Simulation summary

When a neutral zinc vacancy (VZn) in triclinic Cs2SnZn2Te4 in P-1, no. 2 (27-atom supercell) is calculated with PBEsol, the mean outward NN displacement Δr around the defect is 0.127 Å and the largest host-atom relaxation distance is 0.228 Å.
Measurements on undoped BaZrO3 (perovskite, Pm-3m) find a band gap of 5.0 eV (powder, optical spectroscopy). When substitutional lithium on the zirconium site (LiZr) in cubic barium zirconate (site fraction 1/8) is calculated with r²SCAN-L (remark: doubtful: the moment doesn't fit the electron count, so bands are partly filled on this k-mesh), the calculated widest gap in the density of states around E_F is 3.306 eV and the calculated highest occupied to lowest unoccupied eigenvalue gap is 0.000 eV.
We ran HSE06+D3(BJ) on trigonal InSiTe3 in P-31m, no. 162 and found that its calculated widest gap in the density of states around E_F is 0.969 eV and its calculated highest occupied to lowest unoccupied eigenvalue gap is 0.969 eV.
When Cd3TeSe2 in C2 is calculated with r2SCAN (remark: doubtful: it includes the strain energy of another functional's geometry), the formation enthalpy is -0.58 eV per atom.
We ran BLYP on substitutional aluminum on the silicon site (AlSi) in trigonal Ge5Si in P31m, no. 157 (site fraction 1/6) (remark: doubtful: it includes the strain energy of another functional's geometry) and found that its substitution energy E_sub is -0.38 eV.
We ran rVV10 on substitutional arsenic on the tin site (AsSn) in rhombohedral SnSb2Te4 in R-3m, no. 166 (site fraction 1/4) and found that its substitution energy E_sub is 1.30 eV.
When a neutral Nb vacancy in NbNiSn in F-43m (24-atom cell) is calculated with PBEsol, the density of states within about 0.4 eV of the Fermi energy is 0.727 states/eV per atom.
We ran PET-OMat-S (machine-learned potential) on a (101)-oriented surface of CuAl2-type diiron boride (film thickness 6.4 Å) and found that its surface energy σ is 2.74 J/m².
We ran r²SCAN+SOC on a (010)-oriented surface of PtSn4-type IrSn4 (film thickness 11.5 Å) and found that its electron work function is 4.46 eV.
When substitutional gold on the cadmium site (AuCd) in tetragonal BeCd4Te5 in I-4, no. 82 (site fraction 1/12) is calculated with r²SCAN+rVV10 (remark: doubtful: it includes the strain energy of another functional's geometry), the substitution energy E_sub is 1.74 eV.
When a (100)-oriented surface of orthorhombic Hg2ZnO3 in Cmc21, no. 36 (film thickness 5.3 Å) is calculated with MACE-MPA-0+D3(BJ) (machine-learned potential), the surface energy σ is 0.60 J/m².
We ran r2SCAN on the (100) surface of HfVGe in P4/nmm (7.3 Å film) and found that its density of states within about 0.2 eV of the Fermi energy is 0.863 states/eV per atom.